Calculated properties

* Ca3Al2Si3O12 in Ia-3d: PBEsol, Reuss's bound at 300 K, on the crystal relaxed again in that compression modulus 155 GPa; vs measured: bulk modulus 169.1 GPa (grossular)
* hübnerite (WMnO4): rVV10, under hydrostatic pressure compression modulus 128 GPa; vs measured: bulk modulus 131 GPa (single crystal, high-pressure single-crystal diffraction of Macavei and Schulz)
* SrGeO3 in Pm-3m: BLYP compression modulus 141 GPa; vs measured: bulk modulus 203 GPa (powder, synchrotron X-ray diffraction at 22-55 GPa)
* K2Zn(CN)4 in Fd-3m: SCAN compression modulus 20 GPa
* α-Sn: r2SCAN+rVV10 compression modulus 45 GPa; vs measured: bulk modulus 42.6 GPa (α (diamond cubic))
* α-La: vdW-DF3-opt2 compression modulus 28 GPa; vs measured: bulk modulus 24.3 GPa (298 K, isothermal)
* β-Ga2O3: vdW-DF-cx compression modulus 166 GPa; vs measured: bulk modulus 185 GPa (β, single crystal)
* rock-salt LiBr in Fm-3m: r2SCAN+D3 compression modulus 30 GPa; vs measured: bulk modulus 26.3 GPa (4.2 K)
* W: PBE0 compression modulus 337 GPa; vs measured: bulk modulus 323 GPa (bcc)
* hP12-WB2 in P63/mmc: BEEF-vdW compression modulus 322 GPa; vs measured: bulk modulus 349 GPa (powder, ultrasonic)
* rock-salt YSb in Fm-3m: rVV10 compression modulus 60 GPa; vs measured: bulk modulus 58 GPa (synchrotron powder X-ray diffraction under pressure)
* LiNaHSiB3O8 in P21/c: optB88-vdW compression modulus 59 GPa
* 1T-TiSe2 in P-3m1: r2SCAN0 compression modulus 27 GPa